Experimentally, CaMg2Sb2 (P-3m1) has a = 4.649, c = 7.561 Å (polycrystal, powder X-ray diffraction) and a density of 3.95 g/cm³ (Al2CaSi2 type, direct density measurement). According to r2SCAN, CaMg2Sb2 [P-3m1] has a length of lattice vector a of 4.662 Å, a length of lattice vector c of 7.578 Å, a theoretical density of 3.868 g/cm³, a mean nearest-neighbour distance of 2.933 Å and an average distance from Ca to its 6 nearest neighbors of 3.276 Å.